crystal  space group  system  experimental value  theory  calculated energy gap [eV]
Hf₅ZrSe₃  R3  on the lattice of Hf5ZrS3  -  DFT-HSE06  0.00
HfPd2NiGe2  P-4m2  -  -  AM05  0.00
Mg₃Hg₂STe₄  R3m  +1% uniaxial strain along [1-100]  -  SOGGA11-X  2.89
Zr₂IrCo  R-3m  +0.75% shear strain between [110] and [001]  -  DFT-r2SCAN  0.00
CH₃Cl₃Sn  Pnma  -  -  r2SCANh  5.03
Kr  P63/mmc  -  Kr (solid, Fm-3m): band gap = 11.7 eV (20 K, optical absorption)  RS-DDH  11.89
rocksalt indium monotelluride  -  +1.2% uniaxial strain along [111]  unstrained InTe (tetragonal TlSe-type, I4/mcm): band gap = 0.4 eV (77 K, scanning tunnelling spectroscopy)  DFT-HSE06  0.00
D1a WNi₄  -  on the lattice of MnNi4  -  DFT-PBEsol  0.00